Measurements on Cd0.5Zn0.5S0.5Se0.5 (wurtzite, P63mc) find a band gap of 2.45 eV (film, 300 K, optical transmission). DFT-LDA predicts that a neutral Zn vacancy in CdZnSSe (space group Pmc21) (32-atom cell) (remark: doubtful: the moment doesn't fit the electron count, so bands are partly filled on this k-mesh) has a computed widest gap near the Fermi level of 0.949 eV and a computed gap between filled and empty levels of 0.000 eV.